compound & symmetry & case & functional & remark & result & measured \\
\hline
Ge1 Sn1 & Imm2 & - & optB88-vdW & - & DOS near EF (about ±0.2 eV) 0.112 states/eV per atom & - \\
Sn1 Te1 & P63/mmc & starting prototype: wurtzite & r²SCAN & - & calculated density 5.065 g/cm^3; mean distance to the closest neighbouring atom 3.111 Å; unit-cell parameter a 5.388 Å; lattice parameter c 6.423 Å; closest interatomic contact involving tin 3.111 Å & Sn1 Te1 (Fm-3m): density 6.445 g/cm³ (single crystal, 300 K) \\
Pb2ZrTiO4S2 & I4mm & - & r²SCAN & doubtful: it includes the strain energy of another functional's geometry & ΔEf -2.21 eV atom⁻¹ & - \\
monazite-type BiPO4 & P21/c & - & GGA-PBEsol & - & calculated density 6.812 g/cm^3; mean distance to the closest neighbouring atom 1.694 Å; unit-cell parameter a 6.477 Å; unit-cell parameter b 6.969 Å; lattice parameter c 8.157 Å; lattice parameter β (conventional cell) 126.4 deg & b = 6.941 Å (300 K, powder neutron diffraction, on the paper's own axes); BiPO4 (P21/m): density 6.323 g/cm³ \\